Simulation summary

## RhCoMnSi (F-43m)
r²SCAN results
calculated band gap: 0.00 eV

## ternary skutterudite Ge3Ir2Se3
HSE results
calculated band gap: 1.44 eV

## Zr2TiGeO8 (I-42m)
DD-r2SCANH with spin-orbit coupling results
calculated band gap: 4.33 eV

## Ni2In-type SrF2 (P6_3/mmc)
HSE results
calculated band gap: 8.40 eV

## CuAg3O4 (C2/c)
r2SCAN+U results
calculated band gap: 0.00 eV

## LaP (P63/mmc)
HSEsol results
calculated band gap: 0.08 eV

## Rb3Ge2Br7 (P2_1/c)
HSE results
calculated band gap: 3.62 eV

## chalcopyrite InAgTe2
HSE results
calculated band gap: 0.99 eV
measured: band gap 1.04 eV